First-principles data

## MoW$_2$N$_3$ in R32, rhombohedral
PET-MAD-S 1.6 (machine-learned potential) results
lowest ω$_{opt}$(Γ) (< 0 if imaginary): 133.7 cm^-1

## ZrNbAl$_6$ in C2/m, monoclinic
WC results
density of electronic states g(E) within roughly 0.2 eV on either side of the Fermi level: 0.291 states/eV per atom

## SrAg$_2$SiSSe$_3$ in P1, triclinic
HSE06 hybrid DFT results
V/N: 24.6 Å³ per atom

## MgGaAlS$_3$Te in P1, triclinic
DFT (PBEsol) results
Debye characteristic temperature from elastic data: 273.2 K

## Al$_2$Ga$_2$TiO$_8$ in C2/m, monoclinic
DFT (PBEsol) results
average high-frequency dielectric constant: 4.118
n$_{avg}$ (long-wavelength limit, mean over directions): 2.029

## In$_2$Sc$_3$N$_5$ in C2/m, monoclinic
r2SCAN meta-GGA results
ΔE$_f$: -1.26 eV/atom

## Sc2RhPd in Fm-3m
DFT (PBEsol) results
V/N: 16.8 Å³ per atom

## AgNbO3 in R-3c
HSE06 hybrid DFT results
calculated E$_{gap}$: 2.44 eV
observed: AgNbO3 (phase not stated): band gap = 2.86 eV

## Mg$_3$Ge$_2$ZnO$_6$ in Pm, monoclinic
HSE06+BSE results
refractive index n at 589 nm with electron-hole interaction: 2.326

## TlCu2InCl6 in R-3, at 4 GPa
G0W0+BSE results
E$_b$ (lowest direct exciton): 0.688 eV
E$_{opt}$ (first bright exciton): 3.348 eV
refractive index n at 589 nm with electron-hole interaction: 2.040

## KZnSb in P63/mmc
DFT-LDA results
V/N: 28.7 Å³ per atom
observed: volume = 31.24 Å³/atom (diffraction)

## MnSnS$_4$ in P2/m, monoclinic, [010]–[001] shear strain: +1.5%
rVV10 results
remark: without LO-TO splitting
maximum zone-center phonon frequency (no LO-TO splitting): 320 cm^-1

## cubic perovskite CsCaBr3 in Pm-3m, -0.5% uniaxial strain along [001]
PBE0 results
calculated direct gap E$_g$,dir: 6.699 eV

## Zr$_3$C$_2$Si in P6$_3$/mmc, hexagonal
PET-MAD-S 1.6 (machine-learned potential) results
elastic stiffness constant C$_{44}$: 122.4 GPa
Voigt-Reuss-Hill Poisson ratio ν$_{VRH}$: 0.261
polycrystalline longitudinal sound velocity: 6.965 km s⁻¹
transverse sound velocity v$_t$ of the polycrystalline aggregate: 3.963 km s⁻¹
Debye characteristic temperature from elastic data: 528.5 K

## LiSiNO in Pmmn, orthorhombic, constrained to the LiTiNO lattice
GW (G0W0@HSE06) results
calculated E$_{gap}$: 5.08 eV

## TiAu$_2$ in I4/mmm, tetragonal
HISS results
V/N: 17.2 Å³ per atom
observed: volume = 16.74 Å³/atom (diffraction)